ZrTiO4 (zirconium titanate) (#13), (0 0 1) facet, 7.6 Å thick layer; HSE06; ionization energy 7.12 eV
rhombohedral LaAlO3 (R-3c), (11-20) surface, 5.4 Å film; PBE+D3; ionization energy 5.82 eV
Si2Ge2H, sheet, with Br for the outermost H; r²SCAN; ionization energy 5.43 eV
Ge3SSeTe (P3m1), (11-20) surface, 4.0 Å film; PBE0@PBE; ionization energy 5.60 eV
Sr2HfTiO6 (#87), (1 0 0) facet, 11.2 Å thick layer; PBEsol; ionization energy 6.24 eV
ScGaN2 (#156), (11-20) facet, 5.1 Å thick layer; PBEsol; ionization energy 4.46 eV
Ga4AlP2As3 (#119), (1 0 0) facet, 3.9 Å thick layer; PBE; ionization energy 5.37 eV
CuPt-ordered InAlP2 (R3m), (11-20) surface, 4.0 Å film; PBEsol; ionization energy 5.74 eV
trigonal magnesium bismuthide, (11-20) facet, 4.7 Å thick layer; r²SCAN; ionization energy 4.70 eV
SrTiNi2Sb2 (R3m), (11-20) surface, 8.6 Å film; LDA; ionization energy 3.59 eV
CdCl2-type magnesium chloride, atomically thin sheet, 1L; r2SCAN+D3(BJ); ionization energy 8.62 eV
Ag2O (silver oxide), (111)-cut slab, roughly 8 Å in thickness, outermost O sites occupied by Se; HSE06@PBE; ionization energy 6.09 eV
orthorhombic tin selenide (#62), atomically thin sheet, layer count 3; LDA; ionization energy 4.54 eV; vs experiment: SnSe (orthorhombic (GeS-type, Pnma)): ionisation energy = 4.92 eV ((100) face, XPS secondary cut-off)
RbKBrI (P4/mmm), (110) surface, 14.1 Å film; PBE; ionization energy 5.78 eV
BaSrO2 (#123), (1 1 0) facet, 5.4 Å thick layer; HSE06@PBE; ionization energy 4.09 eV
HfZrS2Se2 (#8), atomically thin sheet, layer count 2; PBE+D3(BJ); ionization energy 5.69 eV